W2SSe3 in P3m1, -1.5% uniaxial strain along [1-100]; GW (G0W0 from PBE); computed Eg: 1.25 eV
orthorhombic Ni5Pt3CoFe3 in #25, +1% biaxial strain in the (001) plane; PBEsol; computed Eg: 0.00 eV
GeSe, nanosheet, +1% biaxial strain in its plane; HSE06; computed Eg: 2.99 eV
monoclinic TaTiGe2Si2 in #5; PBE; N(E) within ~0.2 eV of EF: 0.304 states/eV per atom
trigonal CdCl2 in #164; TPSS (remark: doubtful: it includes the strain energy of another functional's geometry); energy relative to the R-3m phase: 2.01 meV per atom
orthorhombic NbVO2Se2 in #65; r2SCAN; N(E) within ~0.4 eV of EF: 0.480 states/eV per atom; largest on-site spin moment: 1.736 μ_B
cubic La in #229; r²SCAN+rVV10; cell volume per atom: 37.5 Å³/atom; vs lab value: La (Fm-3m): volume 37.03 Å³/atom (diffraction)
HfSe2, nanosheet, +1% biaxial strain in its plane; PBE; strain energy: 2.193 meV per atom; average in-plane stress σ2D (+ tensile, − compressive): 0.838 N/m
InP; LDA (remark: doubtful: the gap is so narrow that the bands may be inverted); electron effective mass m*: 0.02 m₀; vs lab value: electron mass 0.079 m_e (interband magnetooptic transitions)
Mo2S3Se, sheet, +1% biaxial strain in its plane; PBEsol (remark: doubtful); electron affinity χ: 4.39 eV
Al4PAs3 in Cm; r2SCAN; E_form: -0.65 eV per atom
tetragonal TiHfSe4 in #115, at 6 GPa; PBEsol; unit-cell edge length a: 4.401 Å; lattice constant c: 6.362 Å; mass density: 7.306 g/cm³; average distance from each atom to its closest neighbor: 2.568 Å; minimum distance from Se to its nearest neighbors: 2.539 Å; longest Se bond length in the first coordination shell: 3.293 Å
B1 PbS, +1.2% shear strain between [001] and [110]; optB86b-vdW; computed Eg: 0.30 eV; vs lab value: unstrained PbS (NaCl type, Fm-3m): band gap 0.42 eV (300 K, direct)
Pb2BiTaO6 in Amm2, +1.6% biaxial strain in the (001) plane; HSE06@PBE; computed direct band gap: 2.997 eV
Cu2HgSnS4 in I-42m; PBEsol; unit-cell edge length a: 5.540 Å; lattice constant c: 10.89 Å; mass density: 5.711 g/cm³; average distance from each atom to its closest neighbor: 2.336 Å; vs lab value: a = 5.575 Å (tetragonal), density 5.66 g/cm³ (tetragonal, from X-ray cell)
CsCdBr3 in P63/mmc; HSE06@PBE; computed Eg: 4.03 eV; vs lab value: optical gap 4.1 eV (experimental value quoted from earlier work)
PbSiCSn in Pmm2, on the lattice of GeSiCSn; PBEsol; average distance from each atom to its closest neighbor: 2.095 Å; average distance from the Pb site to its 2 nearest neighbors: 2.528 Å
trigonal AlIn2P3 in #164; vdW-DF-cx; N(E) within ~0.2 eV of EF: 0.502 states/eV per atom
Nb2InScS4Se4, nanosheet, +1% biaxial strain in its plane; rVV10; computed Eg: 0.00 eV
MgZn2O3 in P-3m1, at 3 GPa; r2SCAN; mean high-frequency relative permittivity: 4.102
tetragonal HfTiCN in #123; optB88-vdW; elastic stiffness constant C13: 113.7 GPa; elastic stiffness constant C33: 623.3 GPa; elastic stiffness constant C44: 189.4 GPa; Hill-averaged Poisson ratio: 0.197; vL (polycrystal): 7.429 km s⁻¹; transverse wave speed cT in a polycrystalline solid: 4.563 km s⁻¹; vs lab value: HfTiCN (alloy, Fm-3m): Poisson's ratio 0.21 (sound velocity)
monoclinic NbScCl8 in #3; PBE+D3(BJ); E_form: -1.68 eV per atom
W4S3Se5 in P3m1; PBE; computed direct band gap: 1.262 eV
orthorhombic WNb in #65; CHGNet 0.3.0 (machine-learned potential); cell volume per atom: 17.1 Å³/atom
Pb2HfTiO6 in P4/mmm; HSEsol (remark: doubtful: the step to a band edge, which was taken from another method's bands, may not hold here); computed direct band gap: 3.547 eV
LaAg in Pm-3m; LDA; N(E) within ~0.2 eV of EF: 1.039 states/eV per atom; mean Fermi speed: 4.878 10⁵ m/s
monoclinic Mo2AlAgO8 in #3, -4.5% biaxial strain in the (001) plane; PBE; unit-cell edge length a: 4.514 Å; b lattice parameter: 5.559 Å; lattice constant c: 5.202 Å; mass density: 5.787 g/cm³; average distance from each atom to its closest neighbor: 1.864 Å; minimum distance from Ag to its nearest neighbors: 2.157 Å
BaSrRuHfO6 in F-43m; PBE; N(E) within ~0.2 eV of EF: 0.269 states/eV per atom; spin polarization P close to the Fermi level: -97.71 %; largest on-site spin moment: 1.080 μ_B
Zn2STe in P3m1, -2.25% biaxial strain in the (11-20) plane; PBE+D3(BJ) (remark: doubtful: the gap is so narrow that the bands may be inverted); electron effective mass m*: 0.15 m₀
wurtzite AlP in P63mc, -3.6% biaxial strain in the (11-20) plane; GFN1-xTB (tight binding) (remark: without LO-TO splitting); top zone-centre optical mode: 409 cm⁻¹
CdBe3S3Se in P3m1; PET-MAD-S 1.6+D3(BJ) (machine-learned potential); cell volume per atom: 17.3 Å³/atom
tetragonal PbTiO3 in P4mm, +0.75% uniaxial strain along [110]; PBE; static k value: 34.2; vs lab value: unstrained PbTiO3 (P4mm): static permittivity 200 (ceramic, approximate)